Calculated properties

At the optB88-vdW level, rock-salt NTi (at 10 GPa) shows a volume of 9.3 Å³ per atom. As measured, NTi (Fm-3m) at ambient pressure has a volume of 9.51 Å³/atom (diffraction).

According to CHGNet 0.3.0 (machine-learned potential), CSi3 (R3m) has a volume of 14.1 Å³ per atom.

At the PET-OMAD-S (machine-learned potential) level, α-GeTe (+0.75% biaxial strain in the (0001) plane) shows a volume of 26.2 Å³ per atom. As measured, unstrained GeTe (Fm-3m) has a volume of 26.81 Å³/atom (diffraction).

According to GGA-PBEsol, Au (Im-3m) has a volume of 17.4 Å³ per atom. Experimentally, Au (Fm-3m) has a volume of 16.88 Å³/atom (293 K, diffraction).

According to GGA-PBEsol, O4Pb3 (P4_2/mbc) (+2% uniaxial strain along [100]) has a volume of 18.5 Å³ per atom. In experiments on unstrained O4Pb3 (P42/mbc), the volume is 18.20 Å³/atom (293 K, diffraction).

According to PBEsol+U, K2PdO2 (Immm) has a volume of 16.8 Å³ per atom.

According to GGA-PBE, AsIn3P2 (Imm2) (+1.5% uniaxial strain along [100]) has a volume of 27.6 Å³ per atom.

According to Stillinger-Weber (force field), Hg4ZnS5 (R3m) (-0.8% biaxial strain in the (10-10) plane) has a volume of 23.8 Å³ per atom.

According to GGA-PBEsol, B2GaN4Sc (Amm2) has a volume of 8.9 Å³ per atom.

At the GGA-PBE level, CrMoO4 (Cmmm) (remark: doubtful: the cell's symmetry or starting geometry may have kept it from a lower structure) shows a volume of 10.5 Å³ per atom.

At the MACE-MPA-0 (machine-learned potential) level, LuNbS4 (I-4m2) (at 3 GPa) shows a volume of 22.5 Å³ per atom.

At the MACE-MPA-0 (machine-learned potential) level, AlFeNiRu (F-43m) (+1.6% uniaxial strain along [111]) shows a volume of 12.9 Å³ per atom.

According to PET-OMat-S+D3(BJ) (machine-learned potential), AgBiO2 (R-3m) has a volume of 18.4 Å³ per atom.

At the r²SCAN level, AgAl3 (Pm-3m) shows a volume of 16.5 Å³ per atom.

According to PET-OMAD-S (machine-learned potential), Ta3Al5 (P4/mmm) has a volume of 16.0 Å³ per atom.

According to PET-OMat-S (machine-learned potential), Li2Sr2CTe (Pmn21) (-0.8% uniaxial strain along [100]) has a volume of 23.1 Å³ per atom.

At the PET-OMat-S (machine-learned potential) level, PbSi2 (C2/m) (+1.6% biaxial strain in the (001) plane) shows a volume of 26.9 Å³ per atom.

According to LDA, pyrochlore Bi2O7Ru2 (-1% biaxial strain in the (110) plane) has a volume of 11.7 Å³ per atom.

According to GGA-PBEsol, Al8Co3Cu3Ni2 (Pmm2) has a volume of 12.0 Å³ per atom.

At the r²SCAN level, AlCuRuW (Pmmm) (at 2.5 GPa) shows a volume of 13.8 Å³ per atom.

At the LAK level, Pb2SnTiO6 (Imm2) shows a volume of 13.4 Å³ per atom.

At the GGA-PBEsol level, HKO4S (P2_1/c) shows a volume of 14.2 Å³ per atom. Experiment gives HKO4S (Pbca) a volume of 13.96 Å³/atom (294 K, diffraction).

At the CHGNet 0.3.0 (machine-learned potential) level, Fe3Li3O8Te (R-3m) (+1.6% uniaxial strain along [0001]) shows a volume of 11.0 Å³ per atom.

At the LDA level, PbGe7 (Pmm2) shows a volume of 23.6 Å³ per atom.

According to PET-MAD-S 1.6+D3(BJ) (machine-learned potential), AlGa2N3 (P3m1) has a volume of 11.0 Å³ per atom.

According to GGA-PBEsol, antiperovskite CCo3Sn has a volume of 10.9 Å³ per atom.

According to MACE-MPA-0 (machine-learned potential), Y2CoO4 (I4/mmm) has a volume of 12.3 Å³ per atom.

At the PET-OMAD-S (machine-learned potential) level, CPbSiSn (Pmm2) shows a volume of 22.0 Å³ per atom.

According to GGA-PBE, Ga8P7Sb (Cm) has a volume of 21.9 Å³ per atom.

At the MEAM (force field) level, 21R-SiC (R3m) (-0.5% uniaxial strain along [0001]) shows a volume of 10.3 Å³ per atom. Experimentally, unstrained SiC (P3m1) has a volume of 10.35 Å³/atom (diffraction).

At the MACE-MPA-0 (machine-learned potential) level, Mg7Zr (Fm-3m) shows a volume of 22.8 Å³ per atom.

At the GGA-PBEsol level, IrMo (R-3m) shows a volume of 14.6 Å³ per atom. When IrMo (Pmma) is measured, the volume is 14.64 Å³/atom (diffraction).